{"formula": "3C-aluminum nitride", "case": "+0.8% biaxial strain in the (001) plane", "xc": "GGA-PBE", "lowest ω_opt(Γ) (< 0 if imaginary) [cm⁻¹]": 623.9, "direction-averaged optical dielectric constant": 4.676, "observed": "unstrained AlN (zinc blende, F-43m): electronic permittivity = 4.2"}
{"formula": "Mg2OsH6", "sg": "Fm-3m", "xc": "GGA-PBEsol", "a-axis length [Å]": 6.613, "density ρ [g/cm³]": 5.625, "average nearest-neighbor distance [Å]": 1.838, "shortest H–neighbor distance in the first coordination shell [Å]": 1.695, "distance from hydrogen to the furthest atom in its first coordination sphere [Å]": 1.695, "observed": "a = 6.683 Å (K2PtCl6 type, powder, X-ray and neutron diffraction)"}
{"formula": "rock-salt lead selenide", "case": "started as rocksalt", "xc": "r²SCAN+rVV10", "average volume per atom [Å³/atom]": 28.9, "observed": "volume = 28.45 Å³/atom (120 K, diffraction)"}
{"formula": "PbSi2C2Sn", "sg": "P3m1", "case": "-3.6% uniaxial strain along [0001]", "xc": "rev-vdW-DF2", "average volume per atom [Å³/atom]": 16.2}
{"formula": "RuCo2NiSi8", "sg": "P2/m", "case": "+1% biaxial strain in the (001) plane", "xc": "GGA-PBEsol", "strain-induced change in total energy [meV atom⁻¹]": 2.157, "mean biaxial stress (tension positive) [GPa]": 2.872}
{"formula": "LaFeCu4Sn", "sg": "Pnma", "xc": "GGA-PBE", "net spin moment [μ_B/atom]": 0.00}
{"formula": "niobium phosphide (NbP)", "sg": "Fm-3m", "xc": "GGA-PBEsol", "average volume per atom [Å³/atom]": 15.8}
{"formula": "KMgScH6", "sg": "P-6m2", "xc": "rSCAN", "calculated band gap Eg [eV]": 1.44}
{"formula": "rutile HfO2", "sg": "P42/mnm", "case": "-1.5% biaxial strain in the (001) plane", "xc": "GW (G₀W₀@PBE)", "calculated band gap Eg [eV]": 5.51, "observed": "unstrained HfO2 (phase not stated): band gap = 5.8 eV"}
{"formula": "AlV", "sg": "P-6m2", "case": "+0.75% biaxial strain in the (0001) plane", "xc": "GGA-PBEsol", "N(E) within ~0.2 eV of EF [states/eV per atom]": 0.694, "strain-induced change in total energy [meV atom⁻¹]": 1.651, "mean biaxial stress (tension positive) [GPa]": 2.533}
{"formula": "KInOSe", "sg": "Pmm2", "case": "+2.4% uniaxial strain along [100], other dimensions held", "xc": "LDA", "N(E) within ~0.2 eV of EF [states/eV per atom]": 0.171, "mean magnitude of the group velocity on the Fermi surface [10⁵ m/s]": 3.211, "strain-induced change in total energy [meV atom⁻¹]": 4.149, "applied uniaxial stress (σ > 0 for tension) [GPa]": 2.202}
{"formula": "In2Al5As5Sb2", "sg": "R3m", "xc": "GGA-PBEsol", "average volume per atom [Å³/atom]": 25.9}
{"formula": "Cu2AuAl", "sg": "Fm-3m", "xc": "GGA-PBEsol", "N(E) within ~0.2 eV of EF [states/eV per atom]": 0.258, "mean magnitude of the group velocity on the Fermi surface [10⁵ m/s]": 12.47}
{"formula": "NbSnSe4", "case": "2D form", "xc": "GGA-PBEsol", "work function φ [eV]": 5.38}
{"formula": "KCuH3", "sg": "I4/mcm", "case": "+3% biaxial strain in the (001) plane", "xc": "GGA-PBEsol", "strain-induced change in total energy [meV atom⁻¹]": 2.258, "mean biaxial stress (tension positive) [GPa]": 1.359}
{"formula": "Co4GaGe3", "sg": "R3", "xc": "MACE-MPA-0 (machine-learned potential)", "enthalpy of formation [eV per atom]": -0.23}
{"formula": "TaNi3GeSi3", "sg": "Pm", "case": "+0.75% biaxial strain in the (001) plane", "xc": "GGA-PBEsol", "calculated band gap Eg [eV]": 0.00}
{"formula": "In2GaAsN4", "sg": "I-4", "xc": "GGA-PBE", "remark": "doubtful: it includes the strain energy of another functional's geometry", "enthalpy of formation [eV per atom]": 0.18}
{"formula": "SnSi5C6", "sg": "R3", "case": "-2.25% uniaxial strain along [1-100]", "xc": "GFN1-xTB (tight binding)", "strain-induced change in total energy [meV atom⁻¹]": 6.045, "applied uniaxial stress (σ > 0 for tension) [GPa]": -7.503}
{"formula": "Ag4VOsO6", "sg": "C2", "xc": "PBE+U", "maximum atom-resolved spin moment [μB]": 1.890}
{"formula": "SnGe9", "sg": "Imm2", "case": "-3% biaxial strain in the (100) plane", "xc": "MACE-MPA-0 (machine-learned potential)", "average volume per atom [Å³/atom]": 23.5}
{"formula": "Rb2NiTe2", "sg": "Immm", "xc": "AM05", "calculated minimum direct energy gap [eV]": 0.427}
{"formula": "Mg4H7F", "sg": "Amm2", "case": "-0.5% uniaxial strain along [010]", "xc": "GGA-PBEsol", "strain-induced change in total energy [meV atom⁻¹]": 0.119, "applied uniaxial stress (σ > 0 for tension) [GPa]": -0.504}
{"formula": "Sc5NiN6", "sg": "P-3m1", "xc": "r²SCAN", "remark": "doubtful: it includes the strain energy of another functional's geometry", "enthalpy of formation [eV per atom]": -1.73}
{"formula": "SnSi11", "sg": "P-4m2", "case": "+2% biaxial strain in the (001) plane", "xc": "GFN1-xTB (tight binding)", "average volume per atom [Å³/atom]": 23.1}
{"formula": "GeSi7", "sg": "Pmm2", "xc": "GGA-PBEsol", "calculated band gap Eg [eV]": 0.41}
{"formula": "CaMn2S3", "sg": "P-3m1", "xc": "PET-OMat-S (machine-learned potential)", "K0 [GPa]": 65}
{"formula": "diamond (carbon)", "case": "-3% biaxial strain in the (001) plane", "xc": "LDA (VWN)", "mh* (harmonic average over directions) [mₑ]": 0.332, "observed": "unstrained C (diamond, Fd-3m): hole mass = 1.1 m_e (300 K)"}
{"formula": "Fe7PtPd6", "sg": "P4/mmm", "xc": "EAM (force field)", "elastic modulus C44 [GPa]": 86.02, "Poisson's ratio (Voigt–Reuss–Hill average)": 0.359, "longitudinal acoustic velocity (polycrystalline average) [km/s]": 4.815, "transverse wave speed cT in a polycrystalline solid [km/s]": 2.260, "ΘD (elastic) [K]": 319.8}
{"formula": "Sr2HfTiO6", "sg": "Amm2", "xc": "LAK", "remark": "doubtful", "mh* (harmonic average over directions) [mₑ]": 1.425}
{"formula": "SnSSe", "sg": "Cm", "case": "+2% uniaxial strain along [010], other dimensions held", "xc": "HSE06@PBE", "calculated minimum direct energy gap [eV]": 1.398}
{"formula": "HZO (HfZrO4)", "sg": "Pc", "xc": "GGA-PBEsol", "enthalpy of formation [eV per atom]": -3.63}